DFT results

According to r²SCAN, PtK2As2 (#63) has a volume of 28.1 Å³ per atom.
At the r²SCAN level, ReLiN2 (#194) shows a volume of 9.2 Å³ per atom.
According to r²SCAN, ThLaN2 (#141) has a volume of 17.9 Å³ per atom.
According to LDA, MgPd2In2Sn (R3m) has a volume of 20.4 Å³ per atom.
At the r²SCAN level, AcAlSi (P-6m2) shows a volume of 25.2 Å³ per atom.
According to r2SCANh, Re3Tl2Se6 (#15) has a volume of 24.5 Å³ per atom. In the lab, it shows a volume of 23.44 Å³/atom (diffraction).
According to r²SCAN, Cu3Lu2CaSi3 (#187) has a volume of 18.2 Å³ per atom.
At the GGA-PBE level, rock-salt lanthanum monoxide (#225) shows a volume of 17.2 Å³ per atom.